DFT results

According to DFT-PBEsol, AsIn₆P₃Sb₂ (Pm) has an average volume per atom of 29 Å^3/atom. According to CHGNet 0.3.0 (machine-learned potential), B31 nickel monosilicide (+1.6% biaxial strain in the (001) plane) has an average volume per atom of 12 Å^3/atom. Measurements on unstrained NiSi (Pnma) find a volume of 12.15 Å³/atom (diffraction). At the PW91 level, Ni₃Pt (Pm3̄m) (on the lattice of Ni3Fe) (remark: doubtful) shows a mean magnitude of the group velocity on the Fermi surface of 2.683 10⁵ m/s. According to PET-OMat-S (machine-learned potential), ordered Hf₀.₂₅Ti₀.₇₅O₂ (C222) has an average volume per atom of 12 Å^3/atom. At the MACE-MPA-0 (machine-learned potential) level, HgZnS2 (P3m1) (at 1 GPa) (remark: without LO-TO splitting) shows a highest optical phonon frequency at Γ of 309 1/cm. At the DFT-PBE level, beta-trigermanium tetranitride (P6₃/m) (-0.5% biaxial strain in the (0001) plane) shows a unit-cell parameter a of 8.116 Å, a cell parameter along the c axis of 3.131 Å, a theoretical density of 5.093 g/cm3, an average nearest-neighbour interatomic distance of 1.856 Å, a min. N–1NN distance of 1.852 Å and a longest center-to-vertex distance in the N coordination polyhedron of 1.865 Å. Measurements on unstrained Ge3N4 (rhombohedral, R-3) find a density of 5.25 g/cm³ (pycnometry). Measurements on unstrained Ge3N4 (β, P63/m) find a = 8.032, c = 3.078 Å. At the optB86b-vdW level, SiSn (Pmma) shows an average volume per atom of 27 Å^3/atom. At the rVV10 level, MoReSe₄ (P6̄m2) shows an average volume per atom of 21 Å^3/atom.